Tl2MgF4 (I4/mmm) by PET-MAD-S 1.6 (machine-learned potential) -> mean atomic volume 16 Å³ per atom
Ru3PtCu2Al6 (I4mm) by PET-MAD-S 1.6 (machine-learned potential) -> mean atomic volume 13 Å³ per atom
pyrochlore lutetium titanate (Fd-3m, no. 227), at 6 GPa by r2SCAN+D3(BJ)+SOC -> mean atomic volume 11 Å³ per atom
dinickel silicide (P4/nmm, no. 129) by r2SCAN+SOC -> mean atomic volume 11 Å³ per atom; vs lab value: Ni2Si (P63/mmc): volume 10.51 Å³/atom (diffraction)
CaLi2Zn2 (I4/mmm) by r2SCAN -> mean atomic volume 20 Å³ per atom
ScNiMg (P-62m) by r2SCAN -> mean atomic volume 18 Å³ per atom
BaPtTe6 (P-1, no. 2) by PBEsol -> mean atomic volume 38 Å³ per atom
GaTeCl (P2_1/m, no. 11) by rVV10 -> mean atomic volume 30 Å³ per atom; vs lab value: GaTeCl (Pnnm): volume 28.80 Å³/atom (diffraction)
YLuOs4Si4 (Cmmm, no. 65) by PET-OMAD-S (machine-learned potential) -> mean atomic volume 16 Å³ per atom
eta-Ti3N2 by LDA -> mean atomic volume 11 Å³ per atom
pyrite platinum pernitride by HSE06 -> mean atomic volume 9 Å³ per atom
BaCdIn3 (I4mm, no. 107) by PBEsol -> mean atomic volume 28 Å³ per atom